Simulation summary

DFT-r2SCAN run on Cu4BaP2 (space group C2/m) finished: mean atomic volume = 17.3 Å³ per atom
DFT-r2SCAN run on La4MgCaSe2S4 (space group Pm) finished: mean atomic volume = 24.9 Å³ per atom
PET-MAD-S 1.6 (machine-learned potential) run on AlCaSiH (space group P3m1) finished: mean atomic volume = 17.4 Å³ per atom
PET-OMat-S+D3(BJ) (machine-learned potential) run on demicheleite-(Cl) (BiSCl) finished: mean atomic volume = 25.3 Å³ per atom; vs observed: volume = 25.33 Å³/atom (diffraction)